DFT results

Cu₅Ni₄Co (space group P-6m2, No. 187), (0001) biaxial strain, ε = -0.75%
functional: rev-vdW-DF2
remark: doubtful
atomic volume: 10.9 Å³/atom

fcc Al
functional: RPBE
atomic volume: 16.4 Å³/atom
expt.: volume = 16.41 Å³/atom (diffraction)

NbAs (space group I41md), -1.5% uniaxial strain along [100]
functional: PET-OMat-S+D3(BJ) (machine-learned potential)
atomic volume: 17.2 Å³/atom
expt.: unstrained NbAs (I41md): volume = 17.39 Å³/atom (diffraction)

Nb₂SrBa₃O₉ (space group P6₃/mmc, No. 194), at 6 GPa
functional: GGA-PBE
atomic volume: 16.0 Å³/atom
expt.: Nb2SrBa3O9 (P63/mmc) at ambient pressure: volume = 16.33 Å³/atom (diffraction)

cubic RuSrO₃
functional: GGA-PBEsol
atomic volume: 11.9 Å³/atom
expt.: RuSrO3 (Pnma): volume = 12.08 Å³/atom (diffraction)

O3-NaCoO2 (space group R-3m)
functional: MACE-MPA-0+D3(BJ) (machine-learned potential)
atomic volume: 9.6 Å³/atom

Ga₃Ir₂La₂Sb₃ (space group Cm, No. 8), (001) biaxial strain, ε = +2%
functional: PET-MAD-S 1.6 (machine-learned potential)
atomic volume: 23.3 Å³/atom

InGaSbBi (space group R3m, No. 160)
functional: r²SCAN
atomic volume: 33.8 Å³/atom

TiMoN2 (space group P63/mmc), -2% biaxial strain in the (0001) plane
functional: LDA
atomic volume: 9.2 Å³/atom

quadruple perovskite Ru₄Cu₃SrO₁₂
functional: vdW-DF-C09
remark: doubtful
atomic volume: 10.2 Å³/atom

BiSb₃S₆ (space group R3m, No. 160)
functional: PBE+D3
atomic volume: 24.9 Å³/atom

LiCo2Tl (space group P63/mmc)
functional: SevenNet-l3i5 (machine-learned potential)
atomic volume: 14.8 Å³/atom

Mg2Pb (space group Fm-3m), at 2 GPa
functional: r²SCAN
atomic volume: 25.3 Å³/atom
expt.: Mg2Pb (Fm-3m) at ambient pressure: volume = 26.38 Å³/atom (293 K, diffraction)

Ruddlesden-Popper Sr2TiO4 (space group I4/mmm), at 4 GPa
functional: r²SCAN
atomic volume: 13.3 Å³/atom
expt.: Sr2TiO4 (I4/mmm) at ambient pressure: volume = 13.58 Å³/atom (diffraction)

GeSc₂SeTe₃ (space group Imm2, No. 44), at 1 GPa
functional: PET-OMAD-S (machine-learned potential)
atomic volume: 26.4 Å³/atom

calcite-type ScBO₃
functional: PET-OMat-S (machine-learned potential)
atomic volume: 10.3 Å³/atom
expt.: volume = 9.93 Å³/atom (diffraction)

TaBiCa₂O₆ (space group I4/m, No. 87), at 2 GPa
functional: optB88-vdW
atomic volume: 14.1 Å³/atom

Ga₅AlN₆ (space group P3m1, No. 156)
functional: PET-MAD-S 1.6 (machine-learned potential)
atomic volume: 11.2 Å³/atom

ordered Zr₀.₅Ti₀.₅Se₂ (space group P-4m2, No. 115)
functional: GGA-PBEsol
atomic volume: 21.9 Å³/atom
expt.: Zr0.5Ti0.5Se2 (P2/m): volume = 23.13 Å³/atom (diffraction)

SnPbSTe (space group C2/m, No. 12)
functional: GGA-PBE
atomic volume: 29.9 Å³/atom

Sb2S3 (space group P-3m1)
functional: PBE+D3(BJ)
atomic volume: 24.1 Å³/atom
expt.: Sb2S3 (Pnma): volume = 24.22 Å³/atom (128 K, diffraction)

cubic perovskite PbSnO3 (space group Pm-3m), started as Pmmm
functional: GGA-PBEsol
atomic volume: 13.5 Å³/atom
expt.: PbSnO3 (Fd-3m): volume = 15.39 Å³/atom (diffraction)

ordered W₀.₅Mo₀.₅S₂ (space group P-6m2, No. 187), (0001) biaxial strain, ε = +1%
functional: LDA
atomic volume: 17.3 Å³/atom

ordered Ge₀.₇₅Si₀.₂₅ (space group R3m, No. 160)
functional: r²SCAN
atomic volume: 22.1 Å³/atom